{"formula": "CaGeI4", "sg": "C2/m", "xc": "LDA", "lowest optical phonon frequency at Γ (imaginary shown as negative) [1/cm]": 41.19}
{"formula": "hexagonal SrPtAs", "sg": "P6̄m2, hexagonal", "xc": "vdW-DF2", "volume [Å³/atom]": 26.1}
{"formula": "monoclinic CsGaSe₂", "sg": "C2, monoclinic", "xc": "GGA-PBEsol", "remark": "without LO-TO splitting", "highest Γ-point phonon frequency [1/cm]": 289}
{"formula": "tetragonal Ti₃PtCo₂", "sg": "P4/mmm, tetragonal", "xc": "GGA-PBEsol", "remark": "without LO-TO splitting", "highest Γ-point phonon frequency [1/cm]": 286}
{"formula": "tetragonal AgInBr₄", "sg": "I4̄, tetragonal", "case": "at 3 GPa", "xc": "GGA-PBEsol", "calculated smallest direct gap [eV]": 1.679}
{"formula": "orthorhombic AlTiZnGa", "sg": "Pmmm, orthorhombic", "xc": "HSE06", "lowest optical phonon frequency at Γ (imaginary shown as negative) [1/cm]": 157.2}
{"formula": "Al4NP2Sb", "sg": "P-4m2", "xc": "r²SCAN+SOC", "volume [Å³/atom]": 19.1}
{"formula": "tetragonal Ti₅Ir", "sg": "P4/mmm, tetragonal", "xc": "LDA", "calculated band gap [eV]": 0.00}
{"formula": "tetragonal MoRu₂IrAl₂", "sg": "I4mm, tetragonal", "xc": "HSE06", "calculated band gap [eV]": 0.00}
{"formula": "tetragonal Ba₂HfS₂Te₂", "sg": "I4/mmm, tetragonal", "xc": "r²SCAN", "formation energy [eV per atom]": -2.03}
{"formula": "orthorhombic SnGeSi₂O₈", "sg": "Immm, orthorhombic", "xc": "PET-OMAD-S (machine-learned potential)", "volume [Å³/atom]": 9.3}
{"formula": "orthorhombic TeO₂", "sg": "Fdd2, orthorhombic", "case": "+4.5% shear strain between [100] and [010]", "xc": "HSE06+BSE", "binding energy of the first direct exciton [eV]": 0.691, "first bright exciton energy EX [eV]": 4.457, "BSE refractive index at 589 nm": 2.304, "measured": "unstrained TeO2 (P41212): refractive index = 2.27 (at 633 nm)"}
{"formula": "orthorhombic CsRbGeBrCl₃", "sg": "Imm2, orthorhombic", "xc": "PET-MAD-S 1.6 (machine-learned potential)", "volume [Å³/atom]": 34.7}
{"formula": "tetragonal LaPtGe₂Al", "sg": "I4mm, tetragonal", "xc": "HSE06", "lowest optical phonon frequency at Γ (imaginary shown as negative) [1/cm]": 78.62}
{"formula": "hexagonal Sc₃CoAl₃SiGe", "sg": "P6̄, hexagonal", "xc": "SCAN", "remark": "doubtful: it includes the strain energy of another functional's geometry", "mixing enthalpy with respect to P6̄2m Sc₃CoAl₃Ge₂ and P6̄2m Sc₃CoAl₃Si₂ [meV atom⁻¹]": -0.129}
{"formula": "orthorhombic Cu₃PS₄", "sg": "Pmn2₁, orthorhombic", "case": "-1% biaxial strain in the (010) plane", "xc": "r²SCAN", "elastic strain energy [meV atom⁻¹]": 1.680, "half-trace of the in-plane stress tensor (compression negative) [GPa]": -1.584}
{"formula": "CdHgSeTe", "sg": "Pm", "xc": "N12", "Hill shear modulus [GPa]": 14.59, "E_Hill [GPa]": 39.21, "νH": 0.344, "speed of sound (longitudinal, polycrystalline) [km s⁻¹]": 3.014, "transverse sound velocity vt of the polycrystalline aggregate [km s⁻¹]": 1.471, "Debye temperature from elastic constants [K]": 155.0}
{"formula": "Heusler FeCo₂Ga", "case": "+2.4% biaxial strain in the (001) plane, other dimensions held", "xc": "HSE06", "calculated band gap [eV]": 0.00, "measured": "unstrained FeCo2Ga (Fm-3m): band gap = 0 eV (metallic, no gap)"}
{"formula": "tetragonal Mg₂AgGaTe₄", "sg": "I4̄2m, tetragonal", "xc": "PET-OMAD-S (machine-learned potential)", "Hill shear modulus [GPa]": 14.62, "E_Hill [GPa]": 38.96, "elastic stiffness constant C11 [GPa]": 52.08, "elastic stiffness constant C12 [GPa]": 32.71, "elastic stiffness constant C13 [GPa]": 32.12, "elastic stiffness constant C33 [GPa]": 51.29}
{"formula": "rhombohedral In₂Al₃N₃P₂", "sg": "R3m, rhombohedral", "xc": "r²SCAN", "formation energy [eV per atom]": -0.49}
{"formula": "MnRh2Ga", "sg": "Fm-3m", "case": "+1.5% uniaxial strain along [001]", "xc": "HSE06", "electronic DOS in a window of about ±0.2 eV centered on the Fermi energy [states/eV per atom]": 0.263, "degree of spin polarisation around EF [%]": 2.19, "maximum spin magnetic moment on a single atom [Bohr magnetons]": 4.228, "elastic strain energy [meV atom⁻¹]": 1.838, "axial stress under uniaxial loading (tensile positive) [GPa]": 2.845}
{"formula": "cubic Y₃ScAg₄", "sg": "Im3̄m, cubic", "xc": "PET-OMAD-S (machine-learned potential)", "Hill shear modulus [GPa]": 27.81, "E_Hill [GPa]": 73.84, "maximum phonon frequency at Γ (simulation cell) [1/cm]": 167.2, "mixing enthalpy with respect to Pm3̄m YAg and Pm3̄m ScAg [meV atom⁻¹]": 17.61, "νH": 0.328, "speed of sound (longitudinal, polycrystalline) [km s⁻¹]": 3.941}
{"formula": "TiZrVSe6", "sg": "R3", "case": "on the lattice of TiZrSnSe6", "xc": "LDA", "electronic DOS in a window of about ±0.2 eV centered on the Fermi energy [states/eV per atom]": 0.659, "degree of spin polarisation around EF [%]": 81.45, "maximum spin magnetic moment on a single atom [Bohr magnetons]": 1.190}
{"formula": "tetragonal MgAl₂GeN₄", "sg": "I4̄2m, tetragonal", "xc": "HSE06", "calculated band gap [eV]": 4.73}